Calculated properties

Q: What does r²SCAN give for AcCuF₆ (space group C2/m, no. 12) (P = 7.5 GPa)?
A: The mean atomic volume is 11.9 Å3/atom.

Q: What does PBEsol+D3(BJ) give for MgZnO2 (space group P3m1) (2 + 2 superlattice)?
A: The mean atomic volume is 11.7 Å3/atom.

Task: estimate the HSE result for Sr₂SSe (space group P4/mmm, no. 123) (-0.75% equibiaxial strain in (110)).
Answer: calculated energy band gap 3.23 eV

Task: estimate the LDA result for IrGe (space group P2₁3, no. 198).
Answer: mean atomic volume 14.1 Å3/atom
Experiment gives IrGe (Pnma) a volume of 15.37 Å³/atom (diffraction).

Task: estimate the r²SCAN result for zinc-blende ZnS (space group F-43m) (-2% biaxial strain in the (110) plane).
Answer: ρ 4.244 g/cm3, ⟨dNN⟩ 2.308 Å, shortest S–neighbor distance in the first coordination shell 2.308 Å, maximum first-shell bond length around sulfur 2.321 Å and perpendicular strain ε⊥ along the (110) normal 1.576 %
When unstrained ZnS (zinc blende, F-43m) is measured, the density is 4.1 g/cm³ (average for mineral).

Task: estimate the r²SCAN result for NaCaLaBr₆ (space group P3, no. 143) (-0.75% equibiaxial strain in (112̄0)) (remark: without LO-TO splitting).
Answer: ω_max(Γ) 151 1/cm

Task: estimate the HSE result for Mg₂SnO₄ (space group P3̄m1, no. 164).
Answer: calculated energy band gap 3.72 eV

Q: What does GGA-PBEsol give for Ni₂Ga₂Pb (space group P3̄m1, no. 164)?
A: The bulk modulus B is 109 GPa.

Task: estimate the PBEsol+D3 result for Cs₂SrCl₄ (space group I4/mmm, no. 139).
Answer: elastic-constant Debye temperature TD 170.1 K

Q: What does r²SCAN give for ilmenite NiTiO₃ (space group R3̄, no. 148) (+4.5% axial strain in the [11̄00] direction) (remark: not the ground state; without LO-TO splitting)?
A: The ω_max(Γ) is 684 1/cm.
Experiment gives unstrained NiTiO3 (R-3) a highest zone-centre phonon of 705 cm⁻¹ (powder, Raman spectroscopy).

Q: What does r²SCAN give for Cu₃WAs₂ (space group P4̄m2, no. 115)?
A: The ρ is 9.890 g/cm3, the ⟨dNN⟩ is 2.471 Å, the unit-cell edge length a is 3.810 Å, the c is 6.065 Å and the mean bond length between the W site and its 12 nearest neighbours is 2.658 Å.

Q: What does AM05 give for Sc2TaNbO8 (space group P2)?
A: The electron effective mass is 1.95 m_0.

Task: estimate the GGA-PBEsol result for AlSc₄InN₆ (space group P3m1, no. 156).
Answer: second-order elastic constant C13 98.92 GPa, second-order elastic constant C33 440.0 GPa, second-order elastic constant C44 132.3 GPa, Poisson's ratio (Voigt–Reuss–Hill average) 0.223, longitudinal wave velocity of the polycrystalline aggregate 8.875 km s⁻¹ and vt (polycrystal) 5.297 km s⁻¹

Q: What does PET-OMat-S (machine-learned potential) give for CrAu₅ (space group C2/m, no. 12) (remark: not the ground state)?
A: The mean atomic volume is 17.4 Å3/atom.

Q: What does HSE give for Ag₄Ge₂S₄TeSe (space group Cm, no. 8)?
A: The mean atomic volume is 24.7 Å3/atom.

Task: estimate the PET-MAD-S 1.6 (machine-learned potential) result for NaLiSn2Br6 (space group R3).
Answer: second-order elastic constant C44 3.23 GPa, Poisson's ratio (Voigt–Reuss–Hill average) 0.265, longitudinal wave velocity of the polycrystalline aggregate 1.667 km s⁻¹, vt (polycrystal) 0.943 km s⁻¹ and elastic-constant Debye temperature TD 97.95 K